How well do first-principles methods describe CuHf2Sb3 (P-4m2)?

### Lattice constant a
| source | value | notes |
|---|---|---|
| PBE | 3.92 Å | calculated |
| r2SCAN | 3.904 Å | calculated |
| measured | 3.922 Å | diffraction |

### Lattice constant c
| source | value | notes |
|---|---|---|
| r2SCAN | 8.543 Å | calculated |
| PBE | 8.569 Å | calculated |
| measured | 8.595 Å | diffraction |

### Volume
| source | value | notes |
|---|---|---|
| PBEsol | 21.06 Å³/atom | calculated |
| r2SCAN-L | 21.81 Å³/atom | calculated |
| vdW-DF-cx | 21.57 Å³/atom | calculated |
| r2SCAN | 21.71 Å³/atom | calculated |
| HSE06 | 21.71 Å³/atom | calculated |
| MACE-MPA-0 (machine-learned potential) | 21.53 Å³/atom | calculated |
| SOGGA | 20.8 Å³/atom | calculated |
| r2SCAN+rVV10 | 21.43 Å³/atom | calculated |
| OFR2 | 21.22 Å³/atom | calculated |
| the learned potential PET-MAD, at its own relaxed structure and not DFT's | 21.83 Å³/atom | calculated |
| LDA | 20.51 Å³/atom | calculated |
| PBE | 21.99 Å³/atom | calculated |
| PET-OMat-S (machine-learned potential) | 21.88 Å³/atom | calculated |
| PET-OMAD-S (machine-learned potential) | 21.1 Å³/atom | calculated |
| measured | 22.03 Å³/atom | diffraction |